How well do first-principles methods describe Na3ScBr6 (P-31c)?

Lattice constant c: calculated: PBEsol 12.96 Å | lab: 13.081 Å (diffraction)
Lattice constant a: calculated: PBEsol 7.27 Å | lab: 7.251 Å (diffraction)
Volume: calculated: PBE 31.37 Å³/atom; CHGNet 0.3.0 (machine-learned potential) 31.81 Å³/atom; HSE06 30.73 Å³/atom; r²SCAN+rVV10 29.01 Å³/atom; r2SCAN 29.96 Å³/atom; PBEsol 29.65 Å³/atom | lab: 29.78 Å³/atom (diffraction)